First-principles data

* orthorhombic ordered Mg0.4Cd0.6S0.6Se0.4 (Imm2, #44): DFT (r2SCAN) electron effective mass 0.19 m_0
* tetragonal ZnMnAsO (P4/nmm, #129), spins parallel: DFT (r2SCAN) maximum atom-resolved spin moment 4.133 μB
* cubic LiLuNiSi (F-43m, #216): DFT-PBEsol softest optical mode frequency at q = 0 (negative if unstable) 186.5 cm^-1
* ZrTaSTe3 (P3m1): rVV10 DOS within ~0.2 eV of E_F 0.684 states/eV per atom, G_H 20.44 GPa, Young's modulus (Voigt–Reuss–Hill average) 51.15 GPa, elastic constant C11 84.45 GPa, elastic constant C12 21.23 GPa, elastic constant C13 16.49 GPa
* trigonal ordered Cd0.5Zn0.5Se0.875Te0.125 (P3m1, #156): MACE-MPA-0+D3(BJ) (machine-learned potential) mean atomic volume 26.4 A^3/atom
* monoclinic LiPO2 (P21/m, #11): rev-vdW-DF2 (remark: doubtful: two programs disagree under rev-vdW-DF2) electron effective mass 1.06 m_0
* hexagonal Ti2TaCu6 (P6/mmm, #191): PET-MAD-S 1.6 (machine-learned potential) G_H 46.77 GPa, Young's modulus (Voigt–Reuss–Hill average) 126.0 GPa, elastic constant C11 243.5 GPa, elastic constant C12 97.69 GPa, elastic constant C13 83.42 GPa, elastic constant C33 224.8 GPa
* tetragonal La2BiAs (P4/mmm, #123), at 2 GPa: AM05 mean atomic volume 31.1 A^3/atom
* hexagonal TaSn2 (P6422, #181): DFT (r2SCAN) enthalpy of formation 0.13 eV/atom
* trigonal Sn2PtS3Se3 (P3m1, #156), +1.6% biaxial strain in the (0001) plane, other dimensions held: SCAN0 calculated minimum direct band gap 2.744 eV
* CsCdIrCl6 (P312), on the lattice of CsMgIrCl6: DFT-PBEsol compression modulus 24 GPa
* triclinic C8H16N2O8S2 (P-1, #2), at 4 GPa: r2SCAN+D3(BJ) cell parameter a 5.097 Å, lattice constant b 6.090 Å, cell parameter along the c axis 9.724 Å, mass per unit volume 1.953 g/cm3, mean nearest-neighbour distance 1.140 Å, smallest first-neighbour distance of nitrogen 1.023 Å [measured: C8H16N2O8S2 (P-1): a = 5.275, b = 6.651, c = 10.44 Å (single crystal, 295 K, single-crystal X-ray diffraction, on the paper's own axes)]
* orthorhombic ordered Cs0.75Na0.25Te (Immm, #71), -0.8% uniaxial strain along [001]: vdW-DF-cx calculated minimum direct band gap 0.691 eV
* rhombohedral PbGe3Te4 (R3m, #160), at 1 GPa: BEEF-vdW median optical transition energy 2.153 eV
* orthorhombic HHgOF (Pmn21, #31): DFT (r2SCAN) (remark: doubtful: two programs disagree under PBEsol) electron effective mass 0.33 m_0
* orthorhombic Cs3RbOI2 (Immm, #71), +2% biaxial strain in the (001) plane, other dimensions held: DFT (LDA) energy difference ΔE with respect to the unstrained lattice 3.464 meV/atom, mean in-plane stress σ_∥ (positive = tensile) 0.685 GPa